DFT results

Task: estimate the HSE06@PBE result for SnSrHf2O6 in P4/mmm.
Answer: calculated minimum vertical band gap 4.175 eV

Task: estimate the PBE0 result for MgHgI₄ in #115.
Answer: calculated minimum vertical band gap 3.360 eV

Q: What does DFT-HSE06 give for a freestanding sheet of SnSb₂Se₂Te₂?
A: The calculated minimum vertical band gap is 0.672 eV.

Q: What does DFT-HSE06 give for Al₅Sb₃As₂ in #119?
A: The calculated minimum vertical band gap is 1.504 eV.

Task: estimate the DFT-PBE result for Si clathrate VIII (+1.2% uniaxial strain along [001]).
Answer: calculated minimum vertical band gap 1.388 eV
In the lab, unstrained Si (diamond, Fd-3m) shows a smallest direct gap of 3.4 eV (approximate).

Task: estimate the BLYP+U result for cubic perovskite PbTiO₃ (started as Pmmm).
Answer: calculated minimum vertical band gap 2.259 eV

Q: What does DFT-PBEsol give for LiAgTa₂O₆ in #155 (+3% biaxial strain in the (0001) plane)?
A: The calculated minimum vertical band gap is 2.003 eV.

Q: What does HSE06@PBE give for Ga3AlP3As in Cm (+3% biaxial strain in the (001) plane, other dimensions held)?
A: The calculated minimum vertical band gap is 1.609 eV.

Task: estimate the r²SCAN+rVV10 result for W₃MoS₄Se₄ in #156.
Answer: calculated minimum vertical band gap 1.114 eV

Q: What does DFT-HSE06 give for GaAlPSb in #25 (remark: doubtful: the step to a band edge, which was taken from another method's bands, may not hold here)?
A: The calculated minimum vertical band gap is 1.028 eV.

Q: What does PBE0@PBE give for CdZnSe₂ in #115?
A: The calculated minimum vertical band gap is 2.459 eV.
Measurements on CdZnSe2 (alloy, F-43m) find a band gap of 2.1 eV (experimental value quoted from Adachi's 2009 compilation).

Q: What does r²SCAN+rVV10 give for Al₆N₃PAs₂ in #8 (-4.5% uniaxial strain along [001], other dimensions held)?
A: The calculated minimum vertical band gap is 0.869 eV.